DFT results

monoclinic CsKCd₂SPo₂ (Cm, monoclinic), +3.6% (001) biaxial strain by r²SCAN+rVV10 => volume 37.4 Å³/atom
orthorhombic K₃F₂Br (Immm, orthorhombic) by HSE06 hybrid DFT => calculated band gap 5.84 eV
tetragonal Ti₄WGa₃ (P4/mmm, tetragonal) by GGA-PBEsol => formation energy -0.40 eV/atom
orthorhombic YTiB₄ (Pmmm, orthorhombic), 1/1 SL by PBEsol+SOC => calculated band gap 0.00 eV
cubic AlN (F4̄3m, cubic) by MS0 => volume 10.4 Å³/atom; vs experiment: AlN (P63mc): volume 10.43 Å³/atom (diffraction)
KNaTeBrCl5 (P1) by r2SCAN meta-GGA => mean electronic relative permittivity 2.965, long-wavelength refractive index (mean over directions) 1.722
In5As2Sb3 (R3m) by GGA-PBEsol => elastic Debye temperature 205.7 K
orthorhombic Cr₂FeAl (Pmmm, orthorhombic), -1.2% (001) biaxial strain by SCAN+rVV10 (remark: doubtful) => density of states within about 0.2 eV of the Fermi level 0.386 states/eV per atom, mean Fermi velocity 3.212 10⁵ m/s, spin polarisation near the Fermi level -33.61 %, largest spin moment on one atom 2.696 μB, energy relative to the unstrained cell 3.891 meV/atom, mean in-plane stress, positive in tension -4.547 GPa
YGaTe2 (Amm2) by HSEsol => calculated smallest direct gap 0.544 eV
monoclinic ZnCdGa₄O₈ (C2/m, monoclinic), [001]–[010] shear strain: +2.4% by r2SCAN meta-GGA (remark: without LO-TO splitting) => highest zone-center phonon frequency 701 cm-1
orthorhombic CuGeO₃ (Pmma, orthorhombic), -0.5% (001) biaxial strain by MACE-MPA-0+D3(BJ) (machine-learned potential) (remark: not the ground state) => energy relative to the unstrained cell 0.272 meV/atom, mean in-plane stress, positive in tension -0.727 GPa
tetragonal SiCl₄ (I4̄2m, tetragonal) by r²SCAN+D3(BJ) => lowest optical phonon at the zone centre (negative if imaginary) 58.09 cm⁻¹